{"formula": "tetragonal scheelite BiVO4", "sg": "I41/a", "case": "+1.5% uniaxial strain along [110], other dimensions held", "xc": "GGA-PBEsol", "average nearest-neighbor distance [angstrom]": 1.847, "minimum first-shell distance around Bi [angstrom]": 2.429, "distance from bismuth to the furthest atom in its first coordination sphere [angstrom]": 2.478}
{"formula": "WHfS₄", "sg": "P-6m2", "xc": "rVV10", "mean atomic volume [Å³/atom]": 20.4}
{"formula": "wurtzite indium monoantimonide", "case": "+0.75% shear, axes [1-100] and [11-20]", "xc": "PBE+D3(BJ)", "strain energy Es [meV atom⁻¹]": 0.089, "shear stress τ [GPa]": 0.123}
{"formula": "ordered In₀.₅Al₀.₅P₀.₇₅Sb₀.₂₅", "sg": "Amm2", "case": "Ima2 site ordering", "xc": "rev-vdW-DF2", "CBM effective mass [m_e]": 0.09}
{"formula": "cubic perovskite calcium metastannate", "sg": "Pm-3m", "xc": "GGA-PBE", "remark": "without LO-TO splitting", "top zone-centre optical mode [cm-1]": 707}
{"formula": "D023 ZrAl3", "sg": "I4/mmm", "case": "at 15 GPa", "xc": "r²SCAN+rVV10", "D(E) averaged from about 0.2 eV below to about 0.2 eV above EF [states/eV per atom]": 0.237}
{"formula": "ordered W₀.₅Mo₀.₅S₁.₅Se₀.₅", "sg": "P3m1", "xc": "PBE+D3(BJ)", "calculated bandgap [eV]": 0.71}
{"formula": "PdAgAl₄", "sg": "P4/mmm", "xc": "PET-OMat-S (machine-learned potential)", "enthalpy of formation [eV per atom]": -0.16}
{"formula": "WVTe₄", "case": "ultrathin sheet", "xc": "HSEsol", "maximum local spin moment [μB]": 1.381}
{"formula": "NbAg", "sg": "Cmmm", "case": "cell parameters taken from MoAg", "xc": "DFT-LDA", "remark": "doubtful", "average electron speed at the Fermi level [10⁵ m/s]": 5.861}
{"formula": "rock-salt NaBr", "sg": "Fm-3m", "case": "+2.4% biaxial strain in the (001) plane, other dimensions held", "experiment": "unstrained NaBr (Fm-3m): electronic permittivity = 2.59, refractive index = 1.615 (n_infinity, electronic long-wavelength limit)", "xc": "PBE+D3(BJ)", "lowest optical-branch frequency at the BZ center (negative for an imaginary mode) [cm-1]": 119.3, "average ε∞": 2.853, "mean long-wavelength refractive index": 1.689, "birefringence (ne − no)": -0.003}
{"formula": "Ta4VN5", "sg": "P-6m2", "case": "-1.6% biaxial strain in the (0001) plane", "xc": "r²SCAN", "D(E) averaged from about 0.2 eV below to about 0.2 eV above EF [states/eV per atom]": 0.041, "strain energy Es [meV atom⁻¹]": 14.37, "avg. in-plane stress (+ = tension) [GPa]": -13.88}
{"formula": "GeNBr", "case": "ultrathin sheet", "xc": "HSE", "calculated bandgap [eV]": 2.62}
{"formula": "ordered Ta₀.₅Nb₀.₅As₀.₅P₀.₅", "sg": "Imm2", "case": "+1% strain applied along the [100] axis", "xc": "PET-OMat-S (machine-learned potential)", "strain energy Es [meV atom⁻¹]": 0.997, "uniaxial tensile stress (negative in compression) [GPa]": 1.980}
{"formula": "Pb2ZnS2Se", "sg": "P3m1", "xc": "LAK", "remark": "doubtful: it includes the strain energy of another functional's geometry", "enthalpy of formation [eV per atom]": -0.68}
{"formula": "lead hafnium oxide (PbHfO₃)", "sg": "Amm2", "xc": "r²SCAN", "hole effective mass mh* harmonically averaged over directions [m_e]": 0.590}
{"formula": "cerium monoxide (CeO)", "sg": "R3m", "xc": "GGA-PBEsol", "remark": "not the ground state", "mean atomic volume [Å³/atom]": 19.8}
{"formula": "SnSi₂C₃", "sg": "P6₃mc", "xc": "PET-OMat-S (machine-learned potential)", "K0 [GPa]": 169}
{"formula": "gold dioxide (AuO₂)", "sg": "Cmcm", "case": "+1.5% (001) biaxial strain", "xc": "PBE+D3(BJ)", "D(E) averaged from about 0.2 eV below to about 0.2 eV above EF [states/eV per atom]": 0.777, "strain energy Es [meV atom⁻¹]": 3.149, "avg. in-plane stress (+ = tension) [GPa]": 2.743}
{"formula": "ordered Ni₃Ga₀.₅Al₀.₅", "sg": "P4/mmm", "case": "-1.5% (001) biaxial strain", "xc": "GGA-PBEsol", "D(E) averaged from about 0.2 eV below to about 0.2 eV above EF [states/eV per atom]": 0.923, "spin polarization near the Fermi level [%]": -37.03, "maximum local spin moment [μB]": 0.231, "strain energy Es [meV atom⁻¹]": 3.873, "avg. in-plane stress (+ = tension) [GPa]": -3.619}
{"formula": "InGaAlN₃", "sg": "P3m1", "xc": "DFT-LDA", "average ε∞": 8.126, "mean long-wavelength refractive index": 2.851}
{"formula": "CsTiSSe", "sg": "Pmm2", "xc": "GGA-PBEsol", "D(E) averaged from about 0.2 eV below to about 0.2 eV above EF [states/eV per atom]": 0.715, "average electron speed at the Fermi level [10⁵ m/s]": 1.361, "spin polarization near the Fermi level [%]": 76.08, "maximum local spin moment [μB]": 0.672}
{"formula": "R8 Si", "sg": "R-3", "experiment": "Si (3-layer polytype, Fd-3m): Debye temperature = 625 K (calorimetric, fitted where Cm = half of 3R); Si (cubic, Fd-3m): transverse speed of sound = 5.3 km/s", "xc": "GFN1-xTB (tight binding)", "vt (polycrystal) [km/s]": 4.303, "elastic-constant Debye temperature TD [K]": 524.9}
{"formula": "ordered In₀.₅Ga₀.₅S₀.₂₅Se₀.₇₅", "sg": "P3m1", "xc": "GGA-PBEsol", "hole effective mass mh* harmonically averaged over directions [m_e]": 0.351}
{"formula": "ordered BiTe₀.₅Se₀.₅", "sg": "P3m1", "xc": "PET-OMAD-S+D3(BJ) (machine-learned potential)", "polycrystalline shear modulus in the Voigt-Reuss-Hill approximation [GPa]": 18.71, "Hill Young's modulus EH [GPa]": 49.71, "stiffness matrix element C11 [GPa]": 72.44, "stiffness matrix element C12 [GPa]": 29.82, "stiffness matrix element C13 [GPa]": 42.37, "stiffness matrix element C33 [GPa]": 60.68}
{"formula": "FeCoB₂", "sg": "Pmn2₁", "xc": "SevenNet-l3i5 (machine-learned potential)", "enthalpy of formation [eV per atom]": -0.41}
{"formula": "In₄Ga₂P₃As₃", "sg": "Cm", "case": "-0.75% strain applied along the [001] axis", "xc": "GGA-PBEsol", "lattice parameter a [angstrom]": 18.10, "unit-cell edge length b [angstrom]": 4.114, "unit-cell parameter c [angstrom]": 8.202, "density [g cm⁻³]": 5.115, "average nearest-neighbor distance [angstrom]": 2.487, "minimum first-shell distance around P [angstrom]": 2.413}
{"formula": "dialuminum trisulfide (Al₂S₃)", "sg": "R-3c", "case": "+1.5% (0001) biaxial strain", "xc": "GGA-PBE", "mean atomic volume [Å³/atom]": 17.9}
{"formula": "Na₄FeO₃", "sg": "Cc", "case": "alternating spin-up and spin-down (001) planes", "xc": "WC", "maximum local spin moment [μB]": 3.056}
{"formula": "V4P", "sg": "Pm-3m", "xc": "GGA-PBEsol", "remark": "doubtful", "calculated bandgap [eV]": 0.00}
{"formula": "trigonal Te", "sg": "P3221", "case": "-0.8% uniaxial strain along [11-20]", "xc": "PET-OMAD-S+D3(BJ) (machine-learned potential)", "remark": "doubtful", "lowest optical-branch frequency at the BZ center (negative for an imaginary mode) [cm-1]": 47.03}
{"formula": "GaAl₅Sb₆", "sg": "Pm", "case": "+3.38% shear, axes [010] and [100]", "xc": "LAK", "calculated bandgap [eV]": 1.23}